{"compound": "K1 Mg1 N2 Y1", "space_group": "P-4m2", "system": "P = 3 GPa", "method": "DFT (PBEsol)", "volume per atom [A^3/atom]": 20}
{"compound": "zinc-blende gallium arsenide", "system": "uniaxial strain ε = +1% along [110]", "experiment": "unstrained GaAs (F-43m): volume 22.59 Å³/atom (diffraction)", "method": "DFT (PBE)", "volume per atom [A^3/atom]": 24}
{"compound": "Hf1 Ti8", "space_group": "Amm2", "system": "under biaxial strain of +2% in the (001) plane", "method": "DFT (PBEsol)", "volume per atom [A^3/atom]": 17}
{"compound": "Bi2Ga2Al2S9", "space_group": "Pbam", "method": "MACE-MPA-0 (machine-learned potential)", "volume per atom [A^3/atom]": 24}
{"compound": "CuAu-I-type Ga2AsSb", "system": "Pm configuration, 67% heteroatomic pairs", "method": "PET-MAD-S 1.6 (machine-learned potential)", "volume per atom [A^3/atom]": 26}
{"compound": "Ru7Rh3", "space_group": "P-6m2", "method": "DFT (PBEsol)", "volume per atom [A^3/atom]": 13}
{"compound": "Au1 Sc1 Zn2", "space_group": "Fm-3m", "method": "DFT (PBE)", "volume per atom [A^3/atom]": 17}
{"compound": "zinc-blende aluminum arsenide", "space_group": "F-43m", "system": "uniaxial strain ε = -1.5% along [111]", "experiment": "unstrained AlAs (F-43m): volume 22.67 Å³/atom (diffraction)", "method": "DFT (PBE)", "volume per atom [A^3/atom]": 23}